PBE gives Ge3Si5 [Pm] (-0.8% uniaxial strain along [100]) a lattice constant a of 6.748 Å, a lattice constant b of 3.936 Å, a lattice constant c of 12.98 Å, a density of 3.452 g/cm³, a mean distance to the nearest neighbour of 2.392 Å and a shortest distance from Ge to its first shell of neighbours of 2.391 Å.

LDA gives Hg2SSe [Amm2] (remark: without LO-TO splitting) a highest zone-center phonon of 212 cm⁻¹.

PET-OMat-S (machine-learned potential) gives CdZn5O6 [P3m1] (-1% biaxial strain in the (0001) plane) an energy relative to the unstrained cell of 1.597 meV/atom and a mean in-plane stress, positive in tension of -1.947 GPa.

rev-vdW-DF2 gives VMoTe2Se2 [P3m1, No. 156] a magnetic moment of 0.13 μB per atom.

HSE06@PBE predicts that hydrogen bromide phase III has a theoretical smallest direct gap of 5.874 eV.

HSE06 predicts that a sheet of BAs has a theoretical smallest direct gap of 1.175 eV.

PET-MAD-S 1.6 (machine-learned potential) predicts that Al6P2As3Sb [Cm, No. 8] (+1.6% uniaxial strain along [001], other dimensions held) has a lowest optical phonon at the zone centre (negative if imaginary) of 81.39 cm⁻¹.

PET-OMat-S (machine-learned potential) predicts that C40 chromium disilicide has a shear modulus (Hill average) of 137.5 GPa, a Young's modulus (Hill average) of 334.9 GPa, an elastic constant C11 of 388.3 GPa, an elastic constant C12 of 79.33 GPa, an elastic constant C13 of 123.2 GPa and an elastic constant C33 of 353.3 GPa. Experiment gives CrSi2 (P6422) a shear modulus of 153.3 GPa (single crystal), a Young's modulus of 354.6 GPa, a C11 of 372.2 GPa (single crystal), a C12 of 45.3 GPa (single crystal), a C13 of 82.6 GPa (single crystal) and a C33 of 385.2 GPa (single crystal).

LDA gives rock salt cadmium(II) telluride a bulk modulus of 63 GPa. Experiment gives it a bulk modulus of 68.7 GPa (6-coordinate, high-pressure phase).

PBE predicts that cubic perovskite lead(II) titanate (at 4 GPa) has a lattice constant a of 3.938 Å, a density of 8.241 g/cm³, a mean distance to the nearest neighbour of 2.132 Å, a shortest distance from O to its first shell of neighbours of 1.969 Å, a longest distance from O to its first shell of neighbours of 1.969 Å and a change in volume of -2.193 %. When PbTiO3 (cubic perovskite, Pm-3m) at ambient pressure is measured, a = 3.96 Å. When PbTiO3 (macedonite, tetragonal perovskite, P4mm) at ambient pressure is measured, the density is 7.82 g/cm³.

PBE predicts that caesium lead chloride [Amm2, No. 38] (remark: doubtful: it includes the strain energy of another functional's geometry) has a formation energy of -1.57 eV per atom.

EAM (force field) gives Pd2CoFe [Fm-3m, No. 225] a volume of 13.1 Å³ per atom.

PBE gives Cs5AuSb2 [R-3m] a volume of 47.5 Å³ per atom.

GLLB-SC predicts that MgB2ZrO6 [R-3, No. 148] has an electron effective mass of 2.12 electron masses.

GLLB-SC predicts that ordered CdS0.75Se0.25 [P3m1, No. 156] (-1.5% biaxial strain in the (0001) plane) has an electron effective mass of 0.15 electron masses.

PBE gives cubic aluminium nitride [F-43m, No. 216] (+1.5% uniaxial strain along [111], other dimensions held) (remark: without LO-TO splitting) a highest zone-center phonon of 633 cm⁻¹. Experimentally, AlN (F-43m) has a highest zone-centre phonon of 646 cm⁻¹ (film, infrared spectroscopic ellipsometry).

PBE gives zinc telluride (+1.5% biaxial strain in the (001) plane) a volume of 29.9 Å³ per atom. As measured, unstrained ZnTe (F-43m) has a volume of 28.22 Å³/atom (diffraction).

PBEsol gives PtMo3 [Pm-3m, No. 221] (remark: doubtful) a mean Fermi velocity of 6.051 10⁵ m/s.

PBE+D3(BJ) gives a freestanding sheet of gallium monophosphide (on the lattice of GaAs) (remark: doubtful) a work function of 5.30 eV.

optB88-vdW predicts that CdMgAg4La2 [P4/mmm, No. 123] (remark: without LO-TO splitting) has a highest zone-center phonon of 185 cm⁻¹.

PBE gives Si5CGe4 [I-4m2, No. 119] (+1% biaxial strain in the (001) plane) a strain normal to the (001) plane of -0.720 %.

PBEsol gives TlAuTe2 [I-4m2, No. 119] (-2.25% biaxial strain in the (001) plane, other dimensions held) a mean distance to the nearest neighbour of 2.839 Å, a shortest distance from Au to its first shell of neighbours of 2.670 Å and a longest distance from Au to its first shell of neighbours of 2.670 Å.

PBE predicts that hexagonal yttrium monoaluminate has a hole mass (harmonic mean over directions) of 1.220 m_e.

MACE-MPA-0 (machine-learned potential) predicts that ordered Mg0.5Zn0.5O [R-3m, No. 166] (+3% uniaxial strain along [0001]) has an energy relative to the unstrained cell of 7.072 meV/atom and a uniaxial stress, positive in tension of 7.655 GPa.